Crystal  Space group  System  Method  Remark  Result  experiment
Ga2NP  P3m1, trigonal  -  DFT (PBE)  -  mean density of states in a window of roughly ±0.2 eV centred on E_F 0.077 states/eV per atom  -
W2AlN  P6_3/mmc, hexagonal  substitutional B impurity at the N site, site fraction 1/8  r2SCAN meta-GGA  -  mean density of states in a window of roughly ±0.4 eV centred on E_F 0.551 states/eV per atom  -
BiScSTe2  R3m, rhombohedral  neutral S vacancy defect (6-fold site), 30-atom supercell  DFT-LDA  -  mean density of states in a window of roughly ±0.4 eV centred on E_F 0.325 states/eV per atom  -
Hf3ZrSn4Te16  -  two-dimensional crystal  DFT-LDA  -  work function 5.4 eV  -
α-cristobalite SiO2  P4_12_12, tetragonal  (001) surface plane, film thickness 12.4 Å  MACE-MPA-0 (machine-learned potential)  -  surface energy 1.9 J/m2  SiO2 (amorphous): mean surface energy = 0.259 J/m² (296 K, surface in air, HF solution calorimetry)
CsCl-type CoGa  -  (110) surface plane, film thickness 12.2 Å  r²SCAN+rVV10  doubtful: it includes the strain energy of another functional's geometry  surface energy 2.0 J/m2  -
Cd2AsCl  P3m1  (11-20) surface, 8.8 Å film  DFT (PBE)  -  valence band maximum below the vacuum level 5.1 eV  -
ordered Mg0.5Zn0.5O  P-4m2, tetragonal  substitutional Ag impurity at the Mg site, site fraction 1/8  PBEsol+D3(BJ)  -  calculated largest gap near E_F 1.057 eV; calculated energy of the lowest unoccupied state relative to the highest occupied state 0.191 eV  Mg0.5Zn0.5O (alloy, P63mc): band gap = 4.5 eV (film)
LiIr  P-6m2  -  RPBE  doubtful  mean Fermi speed 4.965 10⁵ m/s  -
Na2Li2TeSe  R3m  (11-20) surface, 9.4 Å film  DFT (PBEsol)  -  calculated bandgap 2.3 eV  -
CeIr3  R-3m, rhombohedral  -  DFT (PBEsol)  doubtful: the average over energy may be far from the value at the Fermi level itself, and can even change the other way  mean density of states in a window of roughly ±0.4 eV centred on E_F 1.546 states/eV per atom  -
TaP4  P4/mmm  (101) surface, 5.4 Å film  DFT (PBE)  -  mean density of states in a window of roughly ±0.2 eV centred on E_F 0.441 states/eV per atom  -
ordered In0.5Ga0.5Te  -  two-dimensional crystal  DFT-LDA  doubtful  valence band maximum below the vacuum level 5.6 eV  -
NaCuAs  P6_3/mmc, hexagonal  neutral Na vacancy defect, 24-atom supercell  r2SCAN meta-GGA  -  mean density of states in a window of roughly ±0.4 eV centred on E_F 0.618 states/eV per atom  -
Li2Zn2AsP  P-4m2, tetragonal  -  DFT (PBE)  -  ρ_calc 4.135 g/cm3; average nearest-neighbor distance ⟨d_NN⟩ 2.522 angstrom; mean separation ⟨d⟩ between phosphorus and its 8 closest neighbors 2.516 angstrom; mean separation ⟨d⟩ between arsenic and its 8 closest neighbors 2.560 angstrom  -
Ta3V3B4  P2/m  neutral Ta vacancy (12-fold site), 30-atom cell  DFT (PBEsol)  -  mean density of states in a window of roughly ±0.4 eV centred on E_F 0.455 states/eV per atom  -
In4SbAsP2  P-42m  -  GFN1-xTB (tight binding)  -  largest normal-mode wavenumber at the simulation cell's Brillouin-zone center 321.9 cm⁻¹  -
CuPt-ordered InSb0.5As0.5  R3m, rhombohedral  -  DFT (PBEsol)  -  volume 31 Å³ per atom  -
3C-SiC  F-43m  (110) surface, 12.4 Å film, hydrogen-capped  r2SCAN meta-GGA  doubtful: it includes the strain energy of another functional's geometry  surface energy γ relative to the bulk crystal and gas-phase H2 -0.044 J/m2  -
RbAuS  -  (100)-cut slab, ≈10 Å thick, Au → Tl substitution at the outermost Au sites  MS2  -  valence band maximum below the vacuum level 4.6 eV  -
anti-Ruddlesden–Popper Ca4Bi2O  -  -  r2SCAN meta-GGA  -  E_f -1.7 eV per atom  -
Sn2Si4CGe5  P1  In substituting for Sn (site 1 of 2), 1 in 4  DFT (PBEsol)  doubtful: it includes the strain energy of another functional's geometry  energy of substitution 0.1 eV  -
HfVSi4  Amm2, orthorhombic  (010) surface plane, film thickness 3.6 Å  DFT (PBE)  -  surface energy 1.9 J/m2  -
ordered K0.5Na0.5I  R-3m, rhombohedral  (11-20) surface plane, film thickness 4.7 Å  HSEsol  -  calculated bandgap 4.6 eV  -
NbWS2Se2  Cm, monoclinic  two-dimensional crystal, 2 layers thick  PBE+D3(BJ)  -  average nearest-neighbor distance ⟨d_NN⟩ 2.462 angstrom; thickness between the outermost atoms 9.368 angstrom; mean spacing of neighbouring layers 6.091 angstrom  -
SnPS3  R-3, rhombohedral  two-dimensional crystal, 1 layer thick  rev-vdW-DF2  -  electron affinity 4.3 eV  -
RbSrCO3F  P-6m2  (11-20) surface, 7.9 Å film  HSE06 hybrid DFT  -  electron affinity 1.5 eV  -
W6C5  C2/m, monoclinic  (010) surface plane, film thickness 9.1 Å  DFT (PBE)  -  work function 4.7 eV  -
SnSiSTe3  -  two-dimensional crystal  r2SCAN meta-GGA  -  calculated bandgap 0.0 eV  -
Al2InGa3As2N4  P1  -  AM05  -  electron effective mass m* 0.13 m0  -
AlCl3  C2/m, monoclinic  two-dimensional crystal, 2 layers thick  PBE+D3(BJ)  -  direction-averaged hole mass m_h (harmonic mean) 1.870 m0  -
α-Si3N4  -  neutral O interstitial, 28-atom supercell  DFT (PBE)  -  greatest distance moved by any host atom 0.196 angstrom  -